DFT results

When GaB5N4P2 (space group No. 38) (at 4.5 GPa) is calculated with r2SCAN+D3(BJ), the calculated bandgap is 0.79 eV.
We ran SevenNet-0 (machine-learned potential) on AlInO3 (space group No. 155) (+1.5% uniaxial strain along [1-100]) and found that its elastic strain energy is 1.553 meV per atom and its uniaxial stress (tension positive) is 3.049 GPa.
We ran PBEsol on Se (space group No. 51) (remark: doubtful) and found that its Fermi-surface average of v_F is 11.53 10⁵ m/s.
We ran PBE on Sn3GeO8 (space group No. 71) (+1.5% shear strain between [010] and [100]) and found that its calculated bandgap is 0.74 eV.
We ran vdW-DF-cx on Mn2P2S3Se3 (space group No. 146) (remark: doubtful: it includes the strain energy of another functional's geometry) and found that its enthalpy of formation is -0.35 eV per atom.
When Ga2Cu2SSe3 (space group No. 5) is calculated with LDA, the calculated bandgap is 0.27 eV. In experiments on CuGaS0.5Se1.5 (alloy, I-42d), the optical gap is 1.67 eV (absorption).
We ran PBE on a 2D slab of SnO and found that its ionization potential (IP) is 5.35 eV.
We ran MACE-MPA-0+D3(BJ) (machine-learned potential) on Li8GeO6 (space group No. 185) and found that its enthalpy of formation is -2.14 eV per atom.
When monoclinic CoGe (space group C2/m) (+1.2% biaxial strain in the (001) plane) is calculated with PBE, the electronic DOS in a window of about ±0.2 eV centered on the Fermi energy is 0.584 states/eV per atom.
We ran MACE-MPA-0 (machine-learned potential) on GeSiO4 (space group No. 20) and found that its enthalpy of formation is -2.38 eV per atom.
When Al3YN4 (space group No. 12) (on the lattice of YSc3N4) is calculated with PBE, the conduction-band effective mass is 0.16 m₀.
We ran MACE-MPA-0 (machine-learned potential) on geikielite (TiMgO3) (space group No. 148) and found that its cell volume per atom is 10.6 Å³ per atom. Experiment gives it a volume of 10.25 Å³/atom (diffraction).
When ZnMgO2 (space group No. 160) is calculated with revPBE, the cell volume per atom is 12.6 Å³ per atom.
When V3Ta2Si (space group No. 194) is calculated with PET-OMat-S (machine-learned potential), the cell volume per atom is 14.8 Å³ per atom.
When a 2D slab of HAlO2 (-1.2% uniaxial strain in its plane, at right angles to a shortest lattice vector) is calculated with PBEsol, the EA is 1.40 eV.
When Ti2CaBaO6 (space group No. 123) is calculated with PBE, the conduction-band effective mass is 0.59 m₀.